tetragonal GaAl4P5 (space group #119) was studied in MACE-MPA-0 (machine-learned potential) (remark: without LO-TO splitting), where its highest-frequency Γ mode without LO–TO splitting equals 456 cm^-1.
Within rVV10, monoclinic C16H6S6 (space group #15) (under 6 GPa) (remark: without LO-TO splitting) is found to have a highest-frequency Γ mode without LO–TO splitting of 3211 cm^-1.
Within SevenNet-l3i5 (machine-learned potential), trigonal MgSnZn4O6 (space group #143) (remark: without LO-TO splitting) is found to have a highest-frequency Γ mode without LO–TO splitting of 533 cm^-1.
CClN (space group Pmmn) (at 4.5 GPa) was studied in HSE06+D3 (remark: without LO-TO splitting), where its highest-frequency Γ mode without LO–TO splitting equals 2369 cm^-1. Measurements on CClN (Pmmn) at ambient pressure find a highest zone-centre phonon of 2210 cm⁻¹ (polycrystal, 78 K, Raman).
orthorhombic Fe2Co3PtNi2 (space group #65) was studied in PET-OMat-S (machine-learned potential) (remark: without LO-TO splitting), where its highest-frequency Γ mode without LO–TO splitting equals 261 cm^-1.
Within HSE06, trigonal RuIr2Si2 (space group #164) (remark: without LO-TO splitting) is found to have a highest-frequency Γ mode without LO–TO splitting of 387 cm^-1.
Cd3Hg3S2Te4 (space group Pm) was studied in PET-OMat-S+D3(BJ) (machine-learned potential) (remark: without LO-TO splitting), where its highest-frequency Γ mode without LO–TO splitting equals 261 cm^-1.
tetragonal Ba2Zn7In (space group #115) was studied in PET-OMat-S (machine-learned potential) (remark: doubtful: it relaxed to a cell whose proportions differ from the given one's by over 8%; without LO-TO splitting), where its highest-frequency Γ mode without LO–TO splitting equals 146 cm^-1.